| crystal | space group | case | method | remark | result | experimental value |
|---|---|---|---|---|---|---|
| Pb<sub>4</sub>Sn<sub>3</sub>S<sub>7</sub> | Imm2 | neutral vacancy on the Pb sublattice (site 3 of 4), 28-atom cell, from the pure elements | DFT (PBEsol) | - | defect formation enthalpy ΔH<sub>f</sub> 1.55 eV | - |
| RbKNaSb (10-10) | P-3m1 | 9.7 Å film | HISS | - | calculated bandgap 0.47 eV | - |
| Ba3IrC3N3 | P63/m | (0001) surface, 11.4 Å film | hybrid DFT (HSE06) | - | calculated E<sub>g</sub> (direct) 0.762 eV | - |
| Ni<sub>7</sub>GaAs<sub>2</sub> | I4/mmm | - | DFT (LDA) | - | calculated bandgap 0.00 eV | - |
| Pd<sub>3</sub>In<sub>2</sub>S<sub>2</sub> | R-3m | Se at the S position, 1 in 8 | DFT (r2SCAN) | - | substitutional energy 0.18 eV | - |
| DyVO4 | I41/a | (001) surface, 5.6 Å film | r2SCAN+SOC | - | magnetization M 0.83 μB/atom | - |
| zircon-type scandium orthovanadate | I4<sub>1</sub>/amd | Na at the vanadium position, 1 in 8 | r2SCAN+rVV10 | - | net spin magnetisation per cell 4 μ_B; maximum atom-resolved spin moment 0.732 μ_B | - |
| Cs2Cu2SSe | Amm2 | - | DFT (r2SCAN) | doubtful | harmonic mean of the directional hole effective masses 0.595 m₀ | - |
| YbNi<sub>2</sub> | Fd-3m | neutral Yb-on-Ni antisite defect, 24-atom cell, Yb-rich | DFT (PBEsol) | doubtful | defect formation enthalpy ΔH<sub>f</sub> 1.54 eV | - |
| ScFeZn<sub>4</sub> | F-43m | - | DFT (r2SCAN) | - | N(E) within ~0.4 eV of E<sub>F</sub> 0.438 states/eV per atom; spin polarization around the Fermi energy -59.37 %; maximum atom-resolved spin moment 2.436 μ_B | - |
| K<sub>2</sub>MnCl<sub>4</sub>Br<sub>2</sub> (101) | I4/mmm | 5.7 Å film | HISS | - | calculated bandgap 1.89 eV | - |
| V<sub>4</sub>Mo<sub>2</sub>MnFe | Pmm2 | - | hybrid DFT (HSE06) | - | calculated bandgap 0.00 eV | - |
| gold (Au) | C2/m | (100) face, 8.9 Å film | hybrid DFT (HSE06) | doubtful: it includes the strain energy of another functional's geometry | specific surface energy 0.86 J/m² | Au (fcc, Fm-3m): mean surface energy = 1.4 J/m² |
| YMn2Al2C (yttrium manganese aluminum carbide) | P4/mmm | neutral point defect Mn_{Al}, 24-atom cell, from the pure elements | DFT (PBEsol) | - | defect formation enthalpy ΔH<sub>f</sub> 1.47 eV | - |
| Ca4MgAg3 | P4/mmm | neutral Mg-on-Ca antisite, 32-atom cell | hybrid DFT (HSE06) | - | N(E) within ~0.4 eV of E<sub>F</sub> 0.590 states/eV per atom | - |
| α-phosphorus(V) nitride | C2/c | As at the P position (site 1 of 2), 1 in 12 | PBEsol+D3(BJ) | - | calculated width of the largest electronic gap close to E<sub>F</sub> 3.482 eV; calculated highest occupied to lowest unoccupied eigenvalue gap 3.482 eV | P3N5 (amorphous): optical gap = 5.1 eV (film, approximate value) |
| PdAuCu4Al6 | I4/mmm | - | DFT (PBEsol) | doubtful | N(E) within ~0.4 eV of E<sub>F</sub> 0.238 states/eV per atom | - |
| gadolinium orthovanadate (GdVO<sub>4</sub>) | I4<sub>1</sub>/a | - | hybrid DFT (HSE06) | - | calculated width of the largest electronic gap close to E<sub>F</sub> 4.396 eV; calculated highest occupied to lowest unoccupied eigenvalue gap 4.396 eV; maximum atom-resolved spin moment 6.845 μ_B | - |
| Fe3Co2Pt4Ni | Pmm2 | (110) surface, 6.4 Å film | DFT (r2SCAN) | - | electron work function 4.96 eV | - |
| Zr<sub>6</sub>RuBi<sub>2</sub> | P31m | neutral Ru-on-Bi antisite defect, 27-atom cell | vdW-DF2 | - | N(E) within ~0.4 eV of E<sub>F</sub> 1.024 states/eV per atom | - |
| molybdic anhydride-II | - | Mg at the Mo position, 1 in 8 | DFT (r2SCAN) | - | net spin magnetisation per cell 2 μ_B; maximum atom-resolved spin moment 0.710 μ_B | - |
| ZrPt2S6 | C2/m | sheet, 1 layer | vdW-DF3-opt2 | doubtful: it includes the strain energy of another functional's geometry | formation energy per atom -0.78 eV/atom | - |
| BaPdSn<sub>3</sub> | - | (100) slab, about 10 Å thick, with Ni for the outermost Pd | DFT (r2SCAN) | - | electron work function 3.75 eV | - |
| Ti<sub>4</sub>Fe<sub>5</sub>Al | P4/mmm | neutral vacancy on the Fe sublattice (next to 6 Fe and 8 Ti), 40-atom cell | hybrid DFT (HSE06) | - | N(E) within ~0.4 eV of E<sub>F</sub> 0.280 states/eV per atom | - |
| RuGa | P4/mmm | In at the Ga position, under -1.5% of biaxial strain in the (001) plane, 25% In | PBEsol+DMFT | - | highest long-lived on-site d-electron moment in the paramagnetic (PM) phase 0.167 μ_B; maximum equal-time d-shell moment 1.458 μ_B | - |
| Ni2CuAl2 | R3m | (11-20) surface, 9.3 Å film | HSE03 | doubtful: it includes the strain energy of another functional's geometry | specific surface energy 1.58 J/m² | - |
| CaYIr<sub>4</sub> | F-43m | Lu at the Y position, 1 in 4 | DFT (PBEsol) | - | substitutional energy 0.10 eV | - |
| CrMnIrSi | - | (110) film, about 8 Å thick, with Ti for the outermost Cr | DFT (PBEsol) | doubtful | N(E) within ~0.2 eV of E<sub>F</sub> 0.819 states/eV per atom; spin polarization around the Fermi energy 7.27 %; maximum atom-resolved spin moment 2.876 μ_B | - |
| Pt2Ga3 | C2/m | - | hybrid DFT (HSE06) | - | cell volume per atom 16.4 Å3/atom | Pt2Ga3 (P-3m1): volume = 15.95 Å³/atom (diffraction) |
| Nb7Ru | I4/mmm | neutral Ru vacancy, 32-atom cell, Nb-rich | MS0 | doubtful: it includes the strain energy of another functional's geometry | defect formation enthalpy ΔH<sub>f</sub> 3.13 eV | - |
| Cs<sub>2</sub>IrFCl<sub>5</sub> (100) | I4mm | 14.2 Å film | r2SCAN+D3(BJ) | - | maximum atom-resolved spin moment 0.573 μ_B | - |
| VIrCo | P63/mmc | Ru substituting for Co, 1 in 12 | DFT (r2SCAN) | - | cell parameter a 4.054 Å; unit cell dimension c 5.234 Å; average nearest-neighbor distance at the 11-coordinate dopant site 2.613 Å; relative change in volume per atom 1.005 % | - |